Computed values

Compound	Symmetry	System	lab value	Method	Remark	Intrinsic resistivity at 300 K [μΩ cm]
Al2W	Cmcm	-	-	r2SCAN meta-GGA	-	32.6
Zr6N	P-31m	-	-	DFT (PBEsol)	-	95.6
TaHfCSb	P63mc	using the HfZrCSb cell parameters	-	r2SCAN meta-GGA	-	32.9
W3NbSi8	Pmmm	-	-	DFT (PBEsol)	-	21.8
ZnNb	P21/m	using the MoZn cell parameters	-	r2SCAN meta-GGA	-	23.4
InPdHf	P63/mmc	-	-	r2SCAN meta-GGA	-	25.4
Mg4CuAl	I422	-	-	DFT (PBEsol)	-	8.5
ZrTiC	P3m1	-	-	DFT (PBEsol)	-	26.4
Au	Fm-3m	+1.5% uniaxial strain along [111]	unstrained Au (Fm-3m): resistivity 2.214 μΩ cm (polycrystal, 293 K, handbook value)	DFT (PBEsol)	-	2.4
AgTaTiC	R3m	-	-	DFT (PBEsol)	doubtful	62.4
NiNb	P21/m	-	NiNb (amorphous): resistivity 195 μΩ cm (metallic glass)	DFT (PBEsol)	-	28.0
Ti4CN3	Cmmm	-	-	r2SCAN meta-GGA	-	16.5
GaZnCaSr	F-43m	using the SrCaMgGa cell parameters	-	DFT (PBEsol)	-	37.9
CuMoTi	P4/nmm	-1.5% (100) biaxial strain	-	r2SCAN meta-GGA	-	12.1
ScCu5	P6/mmm	-	-	r2SCAN meta-GGA	-	12.7
AlPdNb	I4mm	using the NbPdGa cell parameters	-	DFT (PBEsol)	-	12.1
NiTaSi	P-62m	-	-	DFT (PBEsol)	-	122.0
Rh2Ir	Immm	-	-	r2SCAN meta-GGA	-	6.7
LaPd2Ga	R-3m	-	-	DFT (PBEsol)	-	18.1
ordered HfZn0.5Cd0.5	P4/mmm	-	-	DFT (PBEsol)	-	24.2
AlB2-type zirconium diboride	P6/mmm	-	resistivity 9.2 μΩ cm (298 K)	r2SCAN meta-GGA	-	5.2
rock salt hafnium carbide	Fm-3m	under uniaxial strain of +0.5% in the [110] direction	unstrained HfC (Fm-3m): resistivity 37 μΩ cm (298 K)	DFT (PBEsol)	-	13.8
Rh4VMg3	P4/mmm	-	-	r2SCAN meta-GGA	-	8.6
GaRh2Ti	I4/mmm	-	-	r2SCAN meta-GGA	-	28.3
OsB	Immm	-	-	DFT (PBEsol)	-	9.1
LaIn2	Fd-3m	-	-	DFT (PBEsol)	-	76.5
rock salt zirconium nitride	Fm-3m	ε_biax = +3% in the (111) plane, all other strains zero	unstrained ZrN (rock-salt, Fm-3m): resistivity 13.6 μΩ cm (bulk, approximate)	DFT (PBEsol)	-	15.1
Pt2W	Cmcm	-	-	r2SCAN meta-GGA	-	22.7
Al2IrRu2Ti	Cmmm	-	-	DFT (PBEsol)	-	9.6
Ga6TiMg	P4/mmm	-	-	DFT (PBEsol)	-	21.2
W2NbTaC3	R3m	-	-	DFT (PBEsol)	-	40.4
CaAlLaGa	F-43m	on the lattice of CaMgLaGa	-	r2SCAN meta-GGA	-	42.6